Computed values

## AgGdMg [No. 189]
r²SCAN results
μ_0M_s: 1.30 T
spin polarization ratio at the Fermi energy (absolute value): 7 %

## GeNNb3 [No. 63]
r²SCAN results
V/N: 14.5 Å^3/atom

## As2Ge3Te3 [No. 160]
r2SCAN+D4 results
V/N: 26.2 Å^3/atom

## Hf6Ni8Ir8Si7 [Fm-3m]
PET-OMAD, quasi-harmonic to first order (on a structure that the potential relaxed and DFT didn't) results
direction-averaged linear CTE at 300 K (MLIP): 9.1 10⁻⁶/K
mean αL (ML potential, 300–1000 K): 9.7 10⁻⁶/K
Grüneisen parameter γ at 300 K (MLIP): 2.10
linear thermal expansion coefficient along the a axis at 300 K from a machine-learning potential: 9.1 10⁻⁶/K
coefficient of thermal expansion in the b direction at 300 K calculated with a machine learning interatomic potential: 9.1 10⁻⁶/K
coefficient of linear thermal expansion parallel to c at 300 K (machine learning force field): 9.1 10⁻⁶/K

## Ba3CrFe4O12 [No. 5], transition: Curie
r2SCAN disordered spins, mean field results
TC^MFA (disordered spins): 1739 K

## YCoIrGa2 [P4/nmm]
GGA-PBE results
computed energy gap: 0.00 eV

## Fe3NaPd4 [No. 47]
r²SCAN results
total magnetic moment per atom: 1.38 μB/atom

## CsSnCl3 (caesium tin chloride) [No. 167]
GGA-PBE results
V/N: 43.5 Å^3/atom
measured: CsSnCl3 (Pm-3m): volume = 33.35 Å³/atom (diffraction)

## LiS2Sc [No. 141]
GGA-PBE results
ρ_calc: 2.69 g/cm³
signed distance to the hull of all other phases (positive above): 25 meV/atom
atomization energy per atom: 4.73 eV/atom

## B3Ge4Sc4 [No. 160]
r²SCAN results
ρ_calc: 4.97 g/cm³
signed distance to the hull of all other phases (positive above): 258 meV/atom
atomization energy per atom: 5.08 eV/atom
DOS at EF: 0.30 per eV per atom

## CoHMnO4 [No. 4]
r2SCAN+rVV10 results
ρ_calc: 5.48 g/cm³
signed distance to the hull of all other phases (positive above): 25 meV/atom
atomization energy per atom: 4.77 eV/atom

## Ca2Ni3O6 [C2/m]
r2SCAN+U results
E_form: -1.82 eV/atom

## ClCr2CuSe3 [No. 76]
r2SCANh results
highest magnetic moment on any atom: 3.01 μ_B
μ_0M_s: 0.49 T
measured: ClCr2CuSe3 (spinel, Fd-3m): saturation moment per atom = 0.629 μB

## Rb3CrO4 [P21/m]
GGA-PBE results
E_form: -1.84 eV/atom

## Cu5Fe2Cr3O10 [C2/m]
r2SCAN+U results
highest magnetic moment on any atom: 3.98 μ_B
μ_0M_s: 0.00 T
lowest energy among non-FM spin configurations, referenced to FM: -17 meV per magnetic atom

## F6MnNb [No. 2]
r²SCAN results
ρ_calc: 3.68 g/cm³
signed distance to the hull of all other phases (positive above): -8 meV/atom
atomization energy per atom: 4.99 eV/atom

## Co4FeGe2Mn [No. 123]
r²SCAN results
ρ_calc: 8.86 g/cm³
signed distance to the hull of all other phases (positive above): -12 meV/atom
atomization energy per atom: 4.58 eV/atom
DOS at EF: 0.18 per eV per atom

## Ba2BiInS5 [No. 36]
GGA-PBE results
V/N: 28.1 Å^3/atom
measured: volume = 27.36 Å³/atom (293 K, diffraction)

## AuCrPt4Zn4 [No. 99]
GGA-PBE results
highest magnetic moment on any atom: 3.04 μ_B
μ_0M_s: 0.00 T
spin polarization ratio at the Fermi energy (absolute value): 0.0 %
lowest energy among non-FM spin configurations, referenced to FM: -412 meV per magnetic atom

## ThFe12 [I4/mmm]
r²SCAN results
E_form: 0.02 eV/atom

## GdAg4Ge2 [Cmmm]
r²SCAN results
E_form: -0.25 eV/atom

## BeIr3Sr2 [No. 194]
r²SCAN results
remark: the magnetic order is undecided
highest magnetic moment on any atom: 0.17 μ_B
μ_0M_s: 0.05 T
spin polarization ratio at the Fermi energy (absolute value): 41 %
lowest energy among non-FM spin configurations, referenced to FM: 0.0 meV per magnetic atom

## LiSn2Yb2Zn [No. 187]
r²SCAN results
computed energy gap: 0.00 eV

## Cl3NiTl [No. 194]
r2SCAN+rVV10 results
highest magnetic moment on any atom: 1.57 μ_B
μ_0M_s: 0.00 T
lowest energy among non-FM spin configurations, referenced to FM: -14 meV per magnetic atom

## Zr3N4 (trizirconium tetranitride) [No. 123]
r²SCAN results
computed energy gap: 0.00 eV
measured: Zr3N4 (cubic Th3P4 type, I-43d): band gap = 1.6 eV (direct; spectroscopy combined with theory, soft X-ray spectroscopy)

## CeF2O [No. 194]
r²SCAN results
K0: 170 GPa

## BaC5K3N3 [No. 38]
r²SCAN results
V/N: 22.9 Å^3/atom

## CoNiBe2 [Fm-3m]
LDA results
ρ_calc: 6.86 g/cm³
DOS at EF: 0.35 per eV per atom

## alpha-thorium chloride
r2SCAN+rVV10 results
V/N: 26.4 Å^3/atom
measured: ThCl4 (I41/amd): volume = 26.88 Å³/atom (diffraction)

## AlO4RbTi [No. 11]
r2SCAN+rVV10 results
V/N: 13.7 Å^3/atom

## CrLaO4Sr [No. 107]
r2SCAN+U results
computed smallest direct gap: 2.70 eV

## MnGaF6 [P2/m]
r2SCAN+U results
V/N: 13.2 Å^3/atom